Calculated properties

LAK predicts that AlAuHf [F-43m] has an electron band mass of 0.44 m₀.

HSE06+D3(BJ) gives TaS2 [R-3m] (-2.4% uniaxial strain along [1-100], other dimensions held) a lowest optical phonon frequency at Γ (imaginary shown as negative) of 240.9 cm⁻¹.

r2SCAN meta-GGA predicts that SnCsFBr2 [P21/m] (at p = 1.5 GPa) has a calculated minimum direct band gap of 3.196 eV.

TM predicts that MnAu5 [P-62m] (at 6 GPa) has an atomic volume of 16.1 A^3/atom.

HSE06 hybrid DFT gives CdSr5O6 [C2/m] a calculated band gap of 4.07 eV.

HSE06 hybrid DFT predicts that V9Ti2Re [Cmmm] (+3% biaxial strain in the (010) plane) has a density of electronic states g(E) within roughly 0.4 eV on either side of the Fermi level of 1.046 states/eV per atom, a strain energy per atom of 12.65 meV/atom and an average of the two in-plane principal stresses (tension taken as positive) of 4.100 GPa.

HSE06+D3(BJ) predicts that Hf3S3SeTe2 [P31m] has a calculated band gap of 0.52 eV.

PBEsol+DMFT gives LaPd2In [R-3m] a max. long-lived d moment (PM state) of 0.009 μ_B, a largest instantaneous d-shell magnetic moment of 0.699 μ_B and a quasiparticle mass renormalization of 1.009.

HSE06 hybrid DFT predicts that Al2PtZr6 [P-62m] has a density of electronic states g(E) within roughly 0.2 eV on either side of the Fermi level of 0.757 states/eV per atom, a Voigt–Reuss–Hill shear modulus of 59.51 GPa, an E_VRH of 152.7 GPa, a second-order elastic constant C11 of 196.1 GPa, a second-order elastic constant C12 of 83.74 GPa and a second-order elastic constant C13 of 75.75 GPa.

HSE06 hybrid DFT predicts that BaCa2Al [P4/mmm] has a lowest optical phonon frequency at Γ (imaginary shown as negative) of 50.57 cm⁻¹.

DD-PBE0 predicts that CsInRuH6 [P312] has a calculated minimum direct band gap of 4.000 eV.

SG4 gives Nb6MoPt [Pm-3] an atomic volume of 17.1 A^3/atom.

r2SCAN meta-GGA gives B2NSb [R3m] a density of electronic states g(E) within roughly 0.2 eV on either side of the Fermi level of 0.104 states/eV per atom.

WC predicts that Na2YBiO4 [P2/m] (at 7.5 GPa) has a calculated band gap of 2.25 eV.

As measured, ZnS (R3m) has a volume of 19.85 Å³/atom (15-layer polytype, diffraction). GGA-PBEsol gives 15R-zinc monosulfide [R3m] an atomic volume of 19.2 A^3/atom.

DSH gives InB4N5 [Imm2] (at p = 1.5 GPa) a calculated minimum direct band gap of 4.146 eV.

GGA-PBEsol gives beta-molybdic anhydride an average distance between Mo and its 6 nearest neighbours of 1.937 Å.

r2SCAN+D3(BJ) gives In2Te2BrI [Cm] (remark: without LO-TO splitting) an ω_max(Γ) of 233 cm⁻¹.

HSE06 hybrid DFT gives HgCu2Zr [Fm-3m] (remark: without LO-TO splitting) an ω_max(Γ) of 201 cm⁻¹.

r2SCAN meta-GGA gives Al4PdCu3Zr4 [P2/m] a density of electronic states g(E) within roughly 0.4 eV on either side of the Fermi level of 0.577 states/eV per atom, a spin polarisation of the electronic states near the Fermi level of 4.28 %, a frequency of the highest optical mode at Γ in the computed cell of 427.7 cm⁻¹ and a maximum atom-resolved spin moment of 0.724 μ_B.

Experiment gives MnAl (τ, P4/mmm) an ordered moment of 1.94 μB (for Mn). r2SCAN meta-GGA gives tau-manganese aluminum a density of electronic states g(E) within roughly 0.4 eV on either side of the Fermi level of 0.520 states/eV per atom, a spin polarisation of the electronic states near the Fermi level of -41.70 % and a maximum atom-resolved spin moment of 2.885 μ_B.

HSE06 hybrid DFT gives InLuF4 [C2/c] (remark: without LO-TO splitting) an ω_max(Γ) of 548 cm⁻¹.

PET-OMAD-S (machine-learned potential) predicts that GaV4C2As [P-6m2] has a lowest optical phonon frequency at Γ (imaginary shown as negative) of 109.2 cm⁻¹.

GGA-PBEsol predicts that LaY3Ag4Te8 [P1] has a longitudinal wave velocity of the polycrystalline aggregate of 3.281 km s⁻¹, a polycrystalline shear wave velocity of 1.749 km s⁻¹ and a θD^el of 189.4 K.

GGA-PBEsol gives MgCsSb [P4/nmm] (remark: doubtful) an average high-frequency dielectric constant of 8.051 and a direction-averaged n(0) of 2.837.

r2SCAN meta-GGA gives ordered Ge0.125Si0.875 [Amm2] a length of lattice vector a of 3.867 Å, a b-axis lattice constant of 7.734 Å, a c of 10.94 Å, a density ρ of 2.734 g/cc and a nearest-neighbor distance averaged over all atoms of 2.360 Å.

GGA-PBEsol gives RhIrMg4Ge2 [P-6m2] a lowest optical phonon frequency at Γ (imaginary shown as negative) of 81.73 cm⁻¹, a phonon-limited in-plane resistivity ρab at room temperature of 8.396 μΩ-cm, an electron-phonon coupling strength λ of 0.256 and an electronic MFP λe (T = 300 K) of 13.74 nm.

TASK gives PtZr2S3Se3 [P3m1] a calculated band gap of 0.81 eV.

AM05 gives ZnNb2 [I4/mcm] a calculated band gap of 0.00 eV.

GGA-PBEsol predicts that BiCuK2 [Cmcm] has an electron band mass of 0.19 m₀.

PET-OMat-S (machine-learned potential) predicts that Al2TaHf [P4/mmm] has a lowest optical phonon frequency at Γ (imaginary shown as negative) of 157.0 cm⁻¹.

HSE06 hybrid DFT predicts that W3Al5 [Pmmm] has a density of electronic states g(E) within roughly 0.2 eV on either side of the Fermi level of 0.401 states/eV per atom.